compound; space group; system; experiment; functional; remark; highest-frequency Γ mode without LO–TO splitting [cm^-1]
TaNbAs4 (tantalum niobium arsenide); Cm; [001] axis strained uniaxially by +1.5%; -; MACE-MPA-0 (machine-learned potential); without LO-TO splitting; 258
MgTaIrZn intermetallic; F-43m; -; -; optPBE-vdW; without LO-TO splitting; 294
PdPt2Bi2 intermetallic; R-3m; (0001) in-plane biaxial strain of +2%, no out-of-plane cell relaxation; -; PBEsol; without LO-TO splitting; 157
Rb3O4F; I4/mmm; -; -; SevenNet-l3i5 (machine-learned potential); without LO-TO splitting; 1158
hexagonal gadolinium(III) oxide; P-3m1; -2.4% biaxial strain parallel to (10-10); unstrained Gd2O3 (Ia-3): highest zone-centre phonon = 569 cm⁻¹ (powder, Raman); PET-OMat-S (machine-learned potential); without LO-TO splitting; 472
A15 Nb3Au; -; -0.5% biaxial strain parallel to (110); -; PBEsol; without LO-TO splitting; 239
Sc2NiAl8 intermetallic; P4/mmm; -; -; PBEsol; without LO-TO splitting; 385
Y4CS3; I4/mmm; -; -; PET-OMAD-S (machine-learned potential); without LO-TO splitting; 460
LaRh2B2C; I4/mmm; -; -; HSE06; without LO-TO splitting; 1226
In2GaB6 (indium gallium boride); R-3m; -; -; PET-OMat-S (machine-learned potential); without LO-TO splitting; 744
CaAsN; P2_1/m; -; -; PBEsol; without LO-TO splitting; 740
Hf4NiAl intermetallic; I422; -; -; PBEsol; without LO-TO splitting; 353
Sn2CGe; P6_3mc; -3.6% biaxial strain parallel to (10-10); -; PET-OMat-S (machine-learned potential); without LO-TO splitting; 532
LaNiRuGe2 (lanthanum nickel ruthenium germanide); I-4m2; -; -; HSE06; without LO-TO splitting; 280
CrAu3; Pm-3m; -; -; r²SCAN; without LO-TO splitting; 177
CoAuCu intermetallic; P3m1; +1% biaxial strain parallel to (11-20); -; MACE-MPA-0 (machine-learned potential); without LO-TO splitting; 212
Cd4MgS5 (cadmium magnesium sulfide); I-4m2; -; -; PBEsol; without LO-TO splitting; 357
WMoSn; I4/mmm; -; -; r²SCAN; without LO-TO splitting; 253
Be2SnSiP4; I-4; +3% biaxial strain in the (001) plane; -; r²SCAN; without LO-TO splitting; 564
MgAu2F8; C2/m; -; -; SevenNet-l3i5+D3(BJ) (machine-learned potential); without LO-TO splitting; 579
Ge; Pbam; -; Ge (Fd-3m): highest zone-centre phonon = 301 cm⁻¹ (Raman spectroscopy); r²SCAN; without LO-TO splitting; 305
orthorhombic antimony(III) selenide; Pnma; -; highest zone-centre phonon = 213 cm⁻¹ (at 300 K, by Raman spectroscopy, on a single crystal); HSE06+D3; without LO-TO splitting; 241
Ru6ZnSi (ruthenium zinc silicide); P4/mmm; at the lattice parameters of Fe6ZnSi; -; HSE06; without LO-TO splitting; 327
PdSn2 intermetallic; Fm-3m; [001] axis strained uniaxially by +3%; -; r²SCAN; without LO-TO splitting; 138